Q: What does r²SCAN+rVV10 give for BeP2O6 (#9)?
A: The static εr is 4.

Task: estimate the HSE06+D3 result for HgIn2Se4 (#12).
Answer: theoretical band gap Eg 1.0 eV
When HgIn2Se4 (I-4) is measured, the band gap is 1.45 eV.

Task: estimate the r²SCAN+D4 result for FeOCl-type ZrNBr.
Answer: net magnetic moment μ 0.0 μB/atom

Q: What does r²SCAN+rVV10 give for InGeF6 (#148)?
A: The mean atomic volume is 14 Å3/atom.

Task: estimate the r2SCAN meta-GGA result for Hf3GeO8 (#1).
Answer: ε∞ 4.45, lowest optical phonon frequency ω_opt(Γ) 80 cm⁻¹, ω_max(Γ) with LO–TO splitting 800 cm⁻¹ and mean wavenumber of the polar vibrational modes 241 cm⁻¹

Task: estimate the a fit to the RPA's screening (on r²SCAN's bands) result for Sr2AtIF2 (P4mm).
Answer: screening parameter 1.24 Å⁻¹

Q: What does r²SCAN+rVV10 give for Ba2HgCd2Bi3 (#63)?
A: The net magnetic moment μ is 0.0 μB/atom.

Q: What does r2SCAN meta-GGA give for SD-Li2PO2N?
A: The ε∞ is 2.86.

Task: estimate the DFT-LDA result for K2W4O13 (#168).
Answer: theoretical lowest direct bandgap 2.35 eV and bandgap calculated with spin–orbit coupling (SOC) 1.78 eV

Q: What does r2SCAN meta-GGA give for LiAgBr2 (#115)?
A: The net magnetic moment μ is 0.0 μB/atom.

Q: What does DFT (PBE) give for Tl3SbS3 (R3m)?
A: The ΔEf is -0.3 eV/atom.

Q: What does r2SCAN meta-GGA give for Ca3Ga2Si3O12 (Ia-3d)?
A: The ΔEf is -3.0 eV/atom.

Task: estimate the r2SCAN meta-GGA result for CaNbO3(OH) (P21).
Answer: ε∞ 4.14, lowest optical phonon frequency ω_opt(Γ) 124 cm⁻¹, ω_max(Γ) with LO–TO splitting 3476 cm⁻¹ and mean wavenumber of the polar vibrational modes 218 cm⁻¹

Q: What does r2SCAN meta-GGA give for gamma-CuBr (F-43m)?
A: The ε∞ is 5.12.
In the lab, it shows an electronic permittivity of 4.4 (optical dielectric constant).

Task: estimate the r2SCAN meta-GGA result for Ru2BeO (#156) (treated as non-magnetic).
Answer: ΔEf -1.3 eV/atom

Task: estimate the DFT (PBEsol) result for Zr6RuPbSe (P-6).
Answer: ΔEf -0.6 eV/atom

Q: What does PBEsol, harmonic give for elpasolite K2NaCrF6?
A: The lowest non-acoustic phonon frequency at Γ using the PBEsol functional (negative values denote imaginary modes) is -39 cm⁻¹, the highest Γ-point phonon frequency without LO-TO splitting (PBEsol) is 551 cm⁻¹, the min ωph(q) over cell-doubling q (PBEsol, < 0 if imaginary) is -34 cm⁻¹, the GGA-PBEsol frequency of the leading phonon instability (negative, 0 if absent) is -39 cm⁻¹ and the upper edge of the PBEsol phonon spectrum is 599 cm⁻¹.

Task: estimate the r²SCAN+rVV10 result for Cs2NaBiCl6 (#87).
Answer: ΔEf -1.9 eV/atom

Q: What does r2SCAN meta-GGA give for ZrBeB (#187)?
A: The electrical resistivity due to phonon scattering at 300 K in the direction of highest conductivity, calculated with r²SCAN is 12.63 μΩ-cm, the ratio of the largest to the smallest principal resistivity calculated with r2SCAN is 1.2, the phonon-limited resistivity at 77 K from the Ziman formula (r2SCAN) is 0.94 μΩ-cm, the temperature coefficient of the phonon-limited resistivity at 300 K in r2SCAN is 0.469 % per K, the τ_Drude (300 K, r2SCAN) is 11.7 fs and the unscreened plasma frequency ωp from the r²SCAN functional is 5.60 eV.

Q: What does r2SCAN meta-GGA give for SrPtSi (#198)?
A: The mean atomic volume is 23 Å3/atom.

Q: What does r2SCAN meta-GGA give for CuPaCl6 (R3)?
A: The ΔEf is -1.7 eV/atom.

Task: estimate the r²SCAN+rVV10, from the optical spectrum result for SrZnSb2 (#139).
Answer: free-carrier plasma frequency ωp 3.70 eV

Task: estimate the r²SCAN+rVV10 result for CsRhSeS (#160).
Answer: ω_max(Γ) without LO-TO splitting 308 cm⁻¹, Raman shift of the most intense peak 210 cm⁻¹, Raman scattering efficiency of the strongest peak above 50 cm⁻¹ 3973.7 10⁻⁹ per cm and steradian, combined scattering efficiency of all Raman peaks above 50 cm⁻¹ (longitudinal optical phonons omitted) 7258.0 10⁻⁹ per cm and steradian and Raman peak area ratio A_strongest/A_total for non-LO modes above 50 cm⁻¹ 55 %

Task: estimate the r²SCAN+rVV10 result for CaMg2Sb2 (#164).
Answer: electron DOS mass 1.10 m_0, lightest principal electron mass 0.24 m_0, maximum directional electron effective mass 1.30 m_0, energy separation to the next conduction band at the CBM 1.72 eV, hole DOS mass 0.41 m_0 and minimum eigenvalue of the hole effective-mass tensor 0.15 m_0

Q: What does r2SCAN meta-GGA give for Fr2HfCl6 (#225)?
A: The mean atomic volume is 34 Å3/atom.

Q: What does r2SCAN meta-GGA give for Sr2RhTaO6 (P21/c)?
A: The mean atomic volume is 13 Å3/atom.

Task: estimate the DFT (PBEsol) result for LiTi2TcIn2 (P4/mmm).
Answer: electron-phonon-coupling-weighted log-average phonon energy 12.9 meV, defect-free London length λL 71 nm, clean-limit coherence length 150 nm, superconducting gap anisotropy on the Fermi surface 100 %, electron–phonon coupling constant times mean square phonon energy 221 meV² and thermodynamic critical magnetic field at 0 K 24 mT

Q: What does HSE06 hybrid DFT give for ZrMo2O8 (#12)?
A: The theoretical lowest direct bandgap is 4.44 eV.

Q: What does G0W0@r²SCAN (with r²SCAN's spin-orbit coupling added) give for Te2SeO7 (#31)?
A: The theoretical G0W0+SOC direct band gap is 5.30 eV and the theoretical ΔEg (direct minus fundamental, SOC-corrected G0W0) is 0.12 eV.

Q: What does r²SCAN+rVV10 give for KTlSb2Te4 (R-3m)?
A: The mean atomic volume is 34 Å3/atom.

Q: What does r2SCAN meta-GGA give for TiMo2C2 (#164)?
A: The theoretical band gap Eg is 0.0 eV.

Task: estimate the r²SCAN+rVV10 result for Ba2ZrN2Cl2 (I4/mmm).
Answer: calculated density 5.10 g/cm^3, energy above the lowest-energy combination of other phases 149 meV/atom and cohesive energy 5.30 eV/atom